Computed values

Task: estimate the r2SCAN+rVV10 result for rhombohedral cesium chromium sulfide CsCrS$_2$ (space group R$\bar{3}$m).
Answer: maximum local spin moment 2.881 μ_B

Task: estimate the DFT (r2SCAN) result for the (0001) surface of C40 CrSi2 (space group P6222) (4.2 Å film).
Answer: maximum local spin moment 2.108 μ_B

In experiments on MnO2 (P42/mnm), the ordered moment is 2.34 μB (for Mn).
Task: estimate the DFT (LDA) result for ramsdellite MnO2 (space group Pnma) (remark: not the ground state).
Answer: maximum local spin moment 2.361 μ_B

Q: What does PW91 give for calcite-type CoCO$_3$?
A: The maximum local spin moment is 2.513 μ_B.

Task: estimate the PW91 result for the neutral Ga$_\text{Te}$ defect in a sheet of gallium telluride GaTe (36-atom cell).
Answer: maximum local spin moment 0.246 μ_B

Task: estimate the PBEsol+D3(BJ) result for a neutral In vacancy (site 2 of 2) in In2GaAl2P5 (space group Cm) (30-atom cell).
Answer: maximum local spin moment 0.561 μ_B

Task: estimate the DFT-PBEsol result for the (001) surface plane of orthorhombic yttrium chromium oxide YCrO$_3$ (space group Pnma) (10.4 Å film) (remark: not the ground state).
Answer: maximum local spin moment 2.236 μ_B

Q: What does MS2 give for rhombohedral manganese zirconium tin oxide Mn$_2$ZrSnO$_6$ (space group R3) (remark: not the ground state)?
A: The maximum local spin moment is 4.397 μ_B.

Task: estimate the HSE06+D3(BJ)-ATM result for the (010) surface plane of orthorhombic titanium vanadium oxide TiVO$_4$ (space group Pmn2$_1$) (7.4 Å film).
Answer: maximum local spin moment 0.782 μ_B

Q: What does vdW-DF-cx give for the neutral V$_\text{In}$ defect (next to 4 P) in rhombohedral In$_2$Al$_2$P$_3$As (space group R3m) (32-atom cell)?
A: The maximum local spin moment is 0.557 μ_B.

Task: estimate the DFT (LDA) result for a (0001)-cut slab of Ag (about 14 Å thick, with Rh for the outermost Ag) (remark: doubtful).
Answer: maximum local spin moment 0.561 μ_B

Q: What does HSE03 give for AlInGa2Cu2O8 (space group Pm)?
A: The maximum local spin moment is 0.800 μ_B.

Task: estimate the DFT-PBEsol result for tetragonal calcium chromium fluoride CaCrF$_4$ (space group I4/mcm).
Answer: maximum local spin moment 3.425 μ_B

Task: estimate the vdW-DF-C09 result for rhombohedral vanadium aluminum oxide VAl$_3$O$_6$ (space group R3).
Answer: maximum local spin moment 1.786 μ_B

Experimentally, BiFeO3 (R3c) has an ordered moment of 3.8 μB (for Fe, approximate).
Task: estimate the RPBE result for R-phase BiFeO$_3$.
Answer: maximum local spin moment 3.800 μ_B

Task: estimate the hybrid DFT (HSE06) result for monoclinic TiVP$_2$Te$_6$ (space group C2) (remark: doubtful).
Answer: maximum local spin moment 2.427 μ_B

Task: estimate the DFT (r2SCAN) result for the (001) surface of Ti3O5 (space group Cmcm) (5.0 Å film).
Answer: maximum local spin moment 0.000 μ_B

As measured, NaCrS2 (R-3m) has an ordered moment of 2.48 μB (for Cr, powder neutron diffraction).
Q: What does DFT-PBEsol give for O3-type NaCrS$_2$?
A: The maximum local spin moment is 2.682 μ_B.

Q: What does HSE03 give for monoclinic iron cobalt silicide FeCoSi$_2$ (space group P2$_1$)?
A: The maximum local spin moment is 0.688 μ_B.

Task: estimate the AM05 result for orthorhombic sodium manganese chloride Na$_2$MnCl$_4$ (space group Pbam).
Answer: maximum local spin moment 4.306 μ_B

Q: What does DFT (LDA) give for the (110) surface plane of cubic manganese sulfide MnS (space group Fm$\bar{3}$m) (8.5 Å film)?
A: The maximum local spin moment is 3.458 μ_B.

Task: estimate the LDA+U result for monoclinic calcium manganese oxide Ca$_3$MnO$_4$ (space group C2/m) (under +0.5% of biaxial strain in the (010) plane ({110} on the underlying cubic axes)).
Answer: maximum local spin moment 4.473 μ_B

Task: estimate the DFT (LDA) result for the (11$\bar{2}$0) surface plane of hexagonal Tl$_2$VCS (space group P$\bar{6}$m2) (3.4 Å film) (remark: doubtful).
Answer: maximum local spin moment 1.004 μ_B

Task: estimate the DFT-PBE result for Fe2Co4InSb (space group R-3m).
Answer: maximum local spin moment 2.947 μ_B

Q: What does DFT (LDA) give for a sheet of tolbachite (CuCl2) (space group C2/m) (1 layer)?
A: The maximum local spin moment is 0.374 μ_B.

Q: What does DFT-PBEsol give for the neutral Cr$_\text{i}$ defect in rhombohedral chromium fluoride CrF$_3$ (space group R$\bar{3}$c) (32-atom cell) (remark: doubtful)?
A: The maximum local spin moment is 3.686 μ_B.

Q: What does DFT-PBEsol give for BaSrLaRuO6 (space group R3)?
A: The maximum local spin moment is 1.955 μ_B and the mixing energy relative to Ba$_2$LaRuO$_6$ and Sr$_2$LaRuO$_6$ in the R$\bar{3}$ structure is 8.559 meV/atom.

Task: estimate the hybrid DFT (HSE06) result for LiMg6MnO8 (space group P4/mmm).
Answer: maximum local spin moment 3.344 μ_B

Measurements on CrVO4 (Cmcm) find an ordered moment of 2.1 μB (powder, for Cr, 4.2 K, low-resolution neutron diffraction).
Task: estimate the PBEsol+U result for orthorhombic CrVO4 (space group Cmcm).
Answer: maximum local spin moment 2.865 μ_B

Task: estimate the DFT-PBEsol result for rhombohedral scandium bismuth iron oxide ScBi$_2$FeO$_6$ (space group R3).
Answer: maximum local spin moment 3.938 μ_B

Task: estimate the DFT-PBE result for the (110) surface plane of tetragonal Ni$_2$MnFe intermetallic (space group P4/mmm) (3.7 Å film).
Answer: maximum local spin moment 3.792 μ_B

Measurements on Mn3Sn (P63/mmc) find an ordered moment of 3 μB (for Mn, by neutron diffraction).
Task: estimate the DFT (LDA) result for hexagonal Mn$_3$Sn intermetallic (space group P6$_3$/mmc).
Answer: maximum local spin moment 1.823 μ_B